r2SCAN predicts that a random alloy of Sr0.25Ca0.75Ta2O6 in Pnma has a volume of 12.6 Å³ per atom. r2SCAN+rVV10 predicts that trigonal K₂Pt(OH)₆ in P3̄ has a volume of 10.3 Å³ per atom. r2SCAN gives a configurationally random alloy of Ir₀.₂₅₄Pt₀.₇₄₆ in Fm3̄m a volume of 15.0 Å³ per atom. r2SCAN+U gives tetragonal calcium nickel oxide Ca₂NiO₄ in I4/mmm a volume of 11.4 Å³ per atom. r2SCAN gives tetragonal CaB₂C₂ in I4/mcm a volume of 10.6 Å³ per atom. r2SCAN gives a configurationally random alloy of TiSi₀.₇₅B₀.₂₅ in Pnma a volume of 13.7 Å³ per atom. r2SCAN predicts that a configurationally random alloy of BaTi₀.₀₉₅Sn₀.₉₀₅O₃ in Pm3̄m has a volume of 14.0 Å³ per atom. r2SCAN predicts that orthorhombic-I zirconia in Pbca has a volume of 11.3 Å³ per atom. Experiment gives ZrO2 (P21/c) a volume of 11.72 Å³/atom (diffraction). r2SCAN+rVV10 gives triclinic C₉H₆DyN₃O₇ in P1̄ a volume of 10.1 Å³ per atom. r2SCAN gives cubic ordered In₁.₅Ga₀.₅O₃ in Ia3̄ a volume of 12.3 Å³ per atom. r2SCAN gives monoclinic samarium chromium carbide Sm₂Cr₂C₃ in C2/m a volume of 14.1 Å³ per atom. r2SCAN gives a configurationally random alloy of Ta₀.₇₅Cr₀.₂₅ in Im3̄m a volume of 16.8 Å³ per atom.